DFT results

HSE03 run on InHBr (C2/m), (001)-oriented surface, 17.9 Å film finished: computed lowest direct band-gap energy E_dir = 2.748 eV
HSEsol run on Hg3Zn2Se2Te3 (Cm), (010)-oriented surface, 6.5 Å film finished: computed lowest direct band-gap energy E_dir = 1.742 eV
DFT (PBEsol) run on CoAsO4 (Imma), (110)-oriented surface, 6.0 Å film finished: computed lowest direct band-gap energy E_dir = 0.603 eV
HISS run on BaZrNb2O8 (P-3m1) finished: computed lowest direct band-gap energy E_dir = 6.560 eV
DFT (PBEsol) run on CdInSbS (R3m), (11-20) surface, 8.8 Å film finished: computed lowest direct band-gap energy E_dir = 1.163 eV
sX-LDA run on dirubidium oxide (R-3m) finished: computed lowest direct band-gap energy E_dir = 1.369 eV
HSEsol run on Sc4TiO4Se4 (C2/m), (110)-oriented surface, 10.1 Å film finished: computed lowest direct band-gap energy E_dir = 1.323 eV
DFT (PBEsol) run on KClF6 (R-3) finished: computed lowest direct band-gap energy E_dir = 3.316 eV
hybrid DFT (HSE06) run on HgGeSb2 (I-42d), (110)-oriented surface, 9.0 Å film finished: computed lowest direct band-gap energy E_dir = 0.738 eV
HSE12 run on Pb2SeTe (P4/nmm) finished: computed lowest direct band-gap energy E_dir = 0.964 eV; vs experiment: PbSe0.5Te0.5 (alloy, Fm-3m): band gap 0.3 eV (300 K, optical gap)
hybrid DFT (HSE06) run on SrIrCoO6 (P312) (remark: doubtful) finished: computed lowest direct band-gap energy E_dir = 1.155 eV
r2SCAN+SOC run on β-strontium cyanamide, (10-10)-oriented surface, 4.6 Å film finished: computed lowest direct band-gap energy E_dir = 2.625 eV
hybrid DFT (HSE06) run on Tl2SeCl2Br4 (I4/m), (101)-oriented surface, 5.8 Å film finished: computed lowest direct band-gap energy E_dir = 3.076 eV
HSE12s run on Cd2HgTe3 (Cmc2_1) finished: computed lowest direct band-gap energy E_dir = 1.084 eV
hybrid DFT (HSE06) run on Pb2SnS3 (Immm), (100)-oriented surface, 4.1 Å film finished: computed lowest direct band-gap energy E_dir = 2.382 eV
DFT (PBEsol) run on CdHg2S3 (Imm2), (100) surface, 10.4 Å film finished: computed lowest direct band-gap energy E_dir = 0.812 eV
hybrid DFT (HSE06) run on Tl2ZnF4 (I4/mmm), (001)-oriented surface, 20.7 Å film finished: computed lowest direct band-gap energy E_dir = 5.005 eV
GLLB-SC run on Ge2SSe (Pmc2_1), two-dimensional crystal, 4 layers finished: computed lowest direct band-gap energy E_dir = 1.600 eV; vs experiment: bulk Ge2SSe (alloy, Pnma): smallest direct gap 1.38 eV (polarised absorption and photoreflectance)
DFT (r2SCAN) run on Ag2CdGeSe2Te2 (Fmm2), (110)-oriented surface, 15.3 Å film finished: computed lowest direct band-gap energy E_dir = 1.151 eV
DFT (PBEsol) run on monoclinic Cu2SiS3 (Cc) finished: computed lowest direct band-gap energy E_dir = 1.226 eV; vs experiment: band gap 2.56 eV (powder)
hybrid DFT (HSE06) run on Ba2ZnBi2 (Cmc2_1), (100)-oriented surface, 7.3 Å film finished: computed lowest direct band-gap energy E_dir = 0.878 eV
BEEF-vdW run on Tl2HgBr4 (C2/m), (001)-oriented surface, 7.4 Å film finished: computed lowest direct band-gap energy E_dir = 2.501 eV
DFT (PBEsol) run on barium copper sulfur fluoride (P4/nmm), (100)-oriented surface, 16.1 Å film finished: computed lowest direct band-gap energy E_dir = 1.703 eV; vs experiment: bulk BaCuSF (P4/nmm): optical gap 3.2 eV (at about 300 K)
DFT (LDA) run on SrTeF6 (C2/m), (010)-oriented surface, 9.5 Å film finished: computed lowest direct band-gap energy E_dir = 2.901 eV
HSE12s run on diarsenic trioxide (C2), two-dimensional crystal, 4 layers finished: computed lowest direct band-gap energy E_dir = 5.328 eV; vs experiment: bulk As2O3 (monoclinic, P21/c): band gap 4.0 eV
DFT (LDA) run on indium(III) phosphate (I-4) finished: computed lowest direct band-gap energy E_dir = 3.705 eV
HISS+SOC run on Hf2CN4 (P-3m1) finished: computed lowest direct band-gap energy E_dir = 4.383 eV
hybrid DFT (HSE06) run on Pb4SnS3Se2 (Cm), (010)-oriented surface, 8.4 Å film finished: computed lowest direct band-gap energy E_dir = 1.862 eV
DFT (r2SCAN) run on SnGe2Si2 (C2/m), (001) surface, 11.0 Å film, hydrogen-capped finished: computed lowest direct band-gap energy E_dir = 0.938 eV
sX-LDA run on SrH2PbO2Br2 (Cm), (010) surface, 4.0 Å film finished: computed lowest direct band-gap energy E_dir = 3.947 eV
EV93 run on AuGaS2 (Cc), (010) surface, 4.2 Å film finished: computed lowest direct band-gap energy E_dir = 1.974 eV
HISS+SOC run on RhSnTe (P2_1/c), (110)-oriented surface, 8.8 Å film (remark: doubtful) finished: computed lowest direct band-gap energy E_dir = 0.500 eV